compound & space group & system & experimental value & method & remark & result \\
\hline
Sr4PSbI2 & P2/m & Ge substituting for Sb, 1 in 4 & - & r2SCANh & - & calculated largest Eg near the Fermi energy 1.152 eV; calculated E_gap (HOMO-LUMO) 1.152 eV; total spin moment per cell 1 Bohr magnetons; largest local magnetic moment (spin contribution) 0.275 Bohr magnetons \\
MgCu2SnSe4 & I-42m, No. 121 & neutral Mg(Cu), 32 atoms per supercell & - & HSE06 & doubtful & calculated largest Eg near the Fermi energy 0.858 eV \\
Ge & - & - & - & HSE06 & - & calculated largest Eg near the Fermi energy 0.763 eV; calculated E_gap (HOMO-LUMO) 0.763 eV \\
scheelite-type LuVO4 & - & Ca(Lu), site fraction 1/4 & undoped LuVO4 (I41/amd): band gap = 3.76 eV (optical absorption) & PBEsol & - & calculated largest Eg near the Fermi energy 2.617 eV; calculated E_gap (HOMO-LUMO) 0.000 eV \\
BaV2O6 & C222, No. 21 & Ti(V) (site 1 of 2), site fraction 1/6 & - & DD-r2SCANH & - & calculated largest Eg near the Fermi energy 3.919 eV; calculated E_gap (HOMO-LUMO) 3.919 eV; total spin moment per cell 1 Bohr magnetons; largest local magnetic moment (spin contribution) 0.530 Bohr magnetons \\
WMo3Se6Te2 & P-6m2, No. 187 & - & - & r2SCAN+rVV10 & - & calculated largest Eg near the Fermi energy 0.623 eV; calculated E_gap (HOMO-LUMO) 0.623 eV \\
HgZn2Te3 & Cm & Cl substituting for Te (site 1 of 6), 1 in 18 & - & HSE06 & - & calculated largest Eg near the Fermi energy 1.198 eV; calculated E_gap (HOMO-LUMO) 0.000 eV \\
CdI3 & C2, No. 5 & - & - & HSE12s & - & calculated largest Eg near the Fermi energy 2.807 eV; calculated E_gap (HOMO-LUMO) 2.807 eV \\
Ba2In2O5 & C2/m, No. 12 & K(Ba), 12.5% K-doped & Ba2In2O5 (Ima2): optical gap = 2.94 eV (at an unstated temperature, by diffuse reflectance spectroscopy, on a polycrystal) & HSE06 & - & calculated largest Eg near the Fermi energy 2.251 eV; calculated E_gap (HOMO-LUMO) 2.251 eV; total spin moment per cell 1 Bohr magnetons; largest local magnetic moment (spin contribution) 0.607 Bohr magnetons \\
Ag3NO3Se & R3c, No. 161 & - & - & rev-vdW-DF2 & - & calculated largest Eg near the Fermi energy 0.632 eV; calculated E_gap (HOMO-LUMO) 0.632 eV \\
Ga3Al3PAs5 & P1, No. 1 & - & - & r2SCAN & - & calculated largest Eg near the Fermi energy 1.631 eV; calculated E_gap (HOMO-LUMO) 1.631 eV \\
YSc4In2N7 & C2/m & Pb substituting for Sc (site 2 of 2), 1 in 8 & - & r2SCAN & - & calculated largest Eg near the Fermi energy 0.944 eV; calculated E_gap (HOMO-LUMO) 0.108 eV \\
SC16 GaAs & - & Pb(Ga), site fraction 1/16 & undoped GaAs (F-43m): band gap = 1.42 eV (300 K) & HSE06 & - & calculated largest Eg near the Fermi energy 0.271 eV; calculated E_gap (HOMO-LUMO) 0.000 eV \\
LiScSi2O6 & C2/c & N substituting for O (4-fold site), 1 in 24 & - & PBEsol & - & calculated largest Eg near the Fermi energy 3.643 eV; calculated E_gap (HOMO-LUMO) 0.760 eV \\
enargite-type Cu3PSe4 & - & - & band gap = 1.4 eV (powder, 295 K, diffuse reflectance) & HSE06 & doubtful: the result may owe much to the strain of another method's geometry & calculated largest Eg near the Fermi energy 1.070 eV; calculated E_gap (HOMO-LUMO) 1.070 eV \\
Tl2SnTe5 & Fmmm & - & Tl2SnTe5 (phase not stated): band gap = 0.25 eV (Seebeck curve shape) & HISS & doubtful: the k-mesh, or the interpolation on it, may be too coarse & calculated largest Eg near the Fermi energy 0.585 eV; calculated E_gap (HOMO-LUMO) 0.585 eV \\
BeCd2SeTe2 & Imm2, No. 44 & neutral Cd(Te) (next to 4 Cd), 30 atoms per supercell & - & HSE06 & - & calculated largest Eg near the Fermi energy 1.762 eV; calculated E_gap (HOMO-LUMO) 1.762 eV \\
Be2Si2PAs3 & C2, No. 5 & Ge(As) (site 1 of 2), 16.7% Ge-doped & - & HSE06 & - & calculated largest Eg near the Fermi energy 0.746 eV; calculated E_gap (HOMO-LUMO) 0.000 eV \\
LuH2O2Cl & Pnma, No. 62 & P(O) (site 1 of 2), site fraction 1/16 & - & r2SCAN+D3(BJ)-ATM & - & calculated largest Eg near the Fermi energy 2.178 eV; calculated E_gap (HOMO-LUMO) 0.852 eV \\
Ga3Al5N4P4 & Pm & Hg substituting for Ga (next to 3 N and 1 P), 1 in 6 & - & HSE06 & doubtful & calculated largest Eg near the Fermi energy 0.620 eV \\
La2HfO5 & C2/c, No. 15 & Cl(O) (site 1 of 3), 10% Cl-doped & - & HSEsol & - & calculated largest Eg near the Fermi energy 2.854 eV; calculated E_gap (HOMO-LUMO) 1.159 eV; total spin moment per cell 1 Bohr magnetons; largest local magnetic moment (spin contribution) 0.077 Bohr magnetons \\
MgBeZn2O4 & I-42m, No. 121 & neutral Be(Mg), 40 atoms per supercell & - & HSE06 & - & calculated largest Eg near the Fermi energy 3.919 eV; calculated E_gap (HOMO-LUMO) 3.919 eV \\
Ba3W2O9 & R-3m, No. 166 & Cs(Ba) (site 2 of 2), site fraction 1/6 & - & PBEsol & - & calculated largest Eg near the Fermi energy 2.808 eV; calculated E_gap (HOMO-LUMO) 0.000 eV \\
GeSi11 & P31m, No. 157 & - & - & DD-RSH-CAM & - & calculated largest Eg near the Fermi energy 0.866 eV; calculated E_gap (HOMO-LUMO) 0.866 eV \\
Ruddlesden-Popper Ba2ZrO4 & I4/mmm & Si substituting for O (next to 1 Zr), 1 in 20 & - & B3LYP & - & calculated largest Eg near the Fermi energy 1.751 eV; calculated E_gap (HOMO-LUMO) 0.000 eV; total spin moment per cell 2 Bohr magnetons; largest local magnetic moment (spin contribution) 0.974 Bohr magnetons \\
Cs2CaSe2 & C2/c, No. 15 & neutral O(i), 30 atoms per supercell & - & HSE06 & - & calculated largest Eg near the Fermi energy 3.201 eV; calculated E_gap (HOMO-LUMO) 3.201 eV \\
Na2ScAgF6 & R3, No. 146 & neutral F(i), 30 atoms per supercell & - & r2SCAN & - & calculated largest Eg near the Fermi energy 3.943 eV; calculated E_gap (HOMO-LUMO) 0.000 eV \\
PbCdSeTe & P1, No. 1 & Al(Pb) (next to 3 Se), site fraction 1/9 & - & HSE06 & - & calculated largest Eg near the Fermi energy 1.028 eV; calculated E_gap (HOMO-LUMO) 0.000 eV \\
CdGe2O5 & P-1, No. 2 & Bi(Cd), site fraction 1/4 & - & HSE06 & - & calculated largest Eg near the Fermi energy 3.570 eV; calculated E_gap (HOMO-LUMO) 0.000 eV \\
CuRhSiS4 & Imma & - & - & LDA & - & calculated largest Eg near the Fermi energy 0.844 eV; calculated E_gap (HOMO-LUMO) 0.844 eV \\
BiSb5Se2Te7 & P3m1 & - & - & HSE06+D3(BJ) & - & calculated largest Eg near the Fermi energy 0.498 eV; calculated E_gap (HOMO-LUMO) 0.498 eV \\
TiSiO4 & F-43m, No. 216 & Al(Si), site fraction 1/4 & - & PBEsol & - & calculated largest Eg near the Fermi energy 4.148 eV; calculated E_gap (HOMO-LUMO) 0.000 eV \\